* trigonal ordered Ge0.25Si0.75 [#156]: PBEsol on HSE06 bands+SOC (remark: doubtful) μn (directional avg., T = 300 K) 636.2 cm² V⁻¹ s⁻¹, electron mobility (⊥ c, 300 K) 866.0 cm² V⁻¹ s⁻¹, c-axis electron mobility at 300 K 176.6 cm² V⁻¹ s⁻¹, average electron mobility in the strained plane at 300 K 866.0 cm² V⁻¹ s⁻¹, electron mobility μe normal to the strain plane at 300 K 176.6 cm² V⁻¹ s⁻¹, hole mobility at 300 K averaged over x, y and z 3627 cm² V⁻¹ s⁻¹
* orthorhombic N [#71], at 3 GPa: PBEsol on HSE06 bands+SOC μn (directional avg., T = 300 K) 42.32 cm² V⁻¹ s⁻¹
* cubic InN: PBEsol on HSE06 bands+SOC μn (directional avg., T = 300 K) 11470 cm² V⁻¹ s⁻¹, electron mobility along the stress direction at 300 K 11470 cm² V⁻¹ s⁻¹, μn (⊥ stress, avg., 300 K) 11470 cm² V⁻¹ s⁻¹, hole mobility at 300 K averaged over x, y and z 96.27 cm² V⁻¹ s⁻¹, hole mobility parallel to the applied stress at 300 K 96.27 cm² V⁻¹ s⁻¹, mean transverse hole mobility μh (⊥ loading axis, T = 300 K) 96.27 cm² V⁻¹ s⁻¹; vs observed: electron mobility = 220 cm²/(V s) (zincblende, 300 K); InN (wurtzite, P63mc): hole mobility = 30 cm²/(V s) (300 K)
* cubic Ba2AuSb [#225], +1.5% biaxial strain in the (001) plane: PBEsol on HSE06 bands+SOC μn (directional avg., T = 300 K) 313.8 cm² V⁻¹ s⁻¹, average electron mobility in the strained plane at 300 K 388.0 cm² V⁻¹ s⁻¹, electron mobility μe normal to the strain plane at 300 K 165.4 cm² V⁻¹ s⁻¹, hole mobility at 300 K averaged over x, y and z 113.0 cm² V⁻¹ s⁻¹, average μh in the strain plane at 300 K 99.99 cm² V⁻¹ s⁻¹, p-type carrier mobility at 300 K, perpendicular to the plane of applied strain 138.8 cm² V⁻¹ s⁻¹
* orthorhombic ordered In0.25Ga0.75N [#38], -1% biaxial strain in the (001) plane: PBEsol on HSE06 bands+SOC μn (directional avg., T = 300 K) 2321 cm² V⁻¹ s⁻¹, average electron mobility in the strained plane at 300 K 2351 cm² V⁻¹ s⁻¹, electron mobility μe normal to the strain plane at 300 K 2262 cm² V⁻¹ s⁻¹, hole mobility at 300 K averaged over x, y and z 141.7 cm² V⁻¹ s⁻¹, average μh in the strain plane at 300 K 171.4 cm² V⁻¹ s⁻¹, p-type carrier mobility at 300 K, perpendicular to the plane of applied strain 82.31 cm² V⁻¹ s⁻¹
* γ-P3N5 [#44]: PBEsol on HSE06 bands+SOC (remark: doubtful) μn (directional avg., T = 300 K) 45.29 cm² V⁻¹ s⁻¹, electron mobility along the stress direction at 300 K 57.95 cm² V⁻¹ s⁻¹, μn (⊥ stress, avg., 300 K) 38.97 cm² V⁻¹ s⁻¹, hole mobility at 300 K averaged over x, y and z 33.74 cm² V⁻¹ s⁻¹, mean transverse hole mobility μh (⊥ loading axis, T = 300 K) 43.72 cm² V⁻¹ s⁻¹
* cubic NaCaP [#216]: PBEsol on HSE06 bands+SOC μn (directional avg., T = 300 K) 55.41 cm² V⁻¹ s⁻¹
* rhombohedral GaS [#166], +3.38% shear strain between [1-100] and [0001]: PBEsol on HSE06 bands+SOC (remark: doubtful) μn (directional avg., T = 300 K) 77.45 cm² V⁻¹ s⁻¹, hole mobility at 300 K averaged over x, y and z 68.18 cm² V⁻¹ s⁻¹; vs observed: GaS (P63/mmc): electron mobility = 25 cm²/(V s) (single crystal, 298 K, Hall mobility, n-type, under illumination, photo-Hall effect); unstrained GaS (P63/mmc): hole mobility = 80 cm²/(V s) (295 K)
* tetragonal ordered Rb0.5Na0.5LiTe [#99]: PBEsol on HSE06 bands+SOC μn (directional avg., T = 300 K) 83.68 cm² V⁻¹ s⁻¹, electron mobility (⊥ c, 300 K) 89.62 cm² V⁻¹ s⁻¹, c-axis electron mobility at 300 K 71.81 cm² V⁻¹ s⁻¹
* orthorhombic Ga2Al2N3P [#35], +0.5% biaxial strain in the (001) plane: PBEsol on HSE06 bands+SOC μn (directional avg., T = 300 K) 862.4 cm² V⁻¹ s⁻¹, average electron mobility in the strained plane at 300 K 890.2 cm² V⁻¹ s⁻¹, electron mobility μe normal to the strain plane at 300 K 806.7 cm² V⁻¹ s⁻¹, hole mobility at 300 K averaged over x, y and z 105.0 cm² V⁻¹ s⁻¹, average μh in the strain plane at 300 K 114.9 cm² V⁻¹ s⁻¹, p-type carrier mobility at 300 K, perpendicular to the plane of applied strain 85.33 cm² V⁻¹ s⁻¹
* tetragonal ordered Ga0.5Al0.5N [#115]: PBEsol on HSE06 bands+SOC μn (directional avg., T = 300 K) 1107 cm² V⁻¹ s⁻¹, electron mobility (⊥ c, 300 K) 1107 cm² V⁻¹ s⁻¹, c-axis electron mobility at 300 K 1107 cm² V⁻¹ s⁻¹, average electron mobility in the strained plane at 300 K 1107 cm² V⁻¹ s⁻¹, electron mobility μe normal to the strain plane at 300 K 1107 cm² V⁻¹ s⁻¹; vs observed: Ga0.5Al0.5N (alloy, P63mc): electron mobility = 33.6 cm²/(V s) (film, doped, 1.4e+18 carriers per cm³, 295 K, Hall mobility, van der Pauw Hall effect), electron mobility = 74 cm²/(V s) (film, 4.4e+18 carriers per cm³, n-type, Si-In co-doped)
* cubic BaSrGe [#216]: PBEsol on HSE06 bands+SOC μn (directional avg., T = 300 K) 17.64 cm² V⁻¹ s⁻¹, hole mobility at 300 K averaged over x, y and z 15.98 cm² V⁻¹ s⁻¹